Calculated properties

DFT-PBE predicts that Ag1 La2 Sc1 in Fm-3m has a theoretical density of 6.10 g/cc, a cohesive energy (E_coh) of 3.75 eV per atom and a N(E_F) of 1.11 per eV per atom.
DFT-r2SCAN gives antiperovskite Mn3RhN in Pm-3m a cell volume per atom of 12.1 Å3/atom. As measured, Mn3RhN (Pm-3m) has a volume of 12.19 Å³/atom (diffraction).
DFT-r2SCAN predicts that Ca2Ru2Al in Immm has a theoretical density of 4.93 g/cc, a formation energy with respect to competing phases of 89 meV/atom, a cohesive energy (E_coh) of 4.27 eV per atom and a N(E_F) of 0.44 per eV per atom.
DFT-r2SCAN predicts that rhombohedral perovskite CsGeI3 has an electronic contribution to the dielectric constant from r2SCAN of 6.82.
r2SCAN+rVV10 gives KGeCl3 in Pna21 a cell volume per atom of 28.5 Å3/atom.
r2SCAN+rVV10 gives Cl1 H1 Ti1 in R-3m a theoretical density of 3.59 g/cc, a formation energy with respect to competing phases of 51 meV/atom, a cohesive energy (E_coh) of 4.02 eV per atom and a N(E_F) of 0.42 per eV per atom.
r2SCAN+rVV10 predicts that the (011) surface plane of I3 Pb1 Tl1 in Cmcm has a surface energy of 0.22 J m-2.
DFT-r2SCAN gives the (131) surface plane of Lu1 Ni1 Si3 in Cmmm (NSP calculation) a vacuum work function of 4.29 eV.